crystal, symmetry, system, theory, result, experiment
Y2Ge2O7, C2/m, +1% biaxial strain in the (001) plane, DFT-r2SCAN, volume 14.2 Å³/atom, unstrained Y2Ge2O7 (P41212): volume 13.02 Å³/atom (diffraction)
MgCdZn5Se7, "R3m, rhombohedral", -, DFT-HSE06, calculated band gap 2.10 eV, -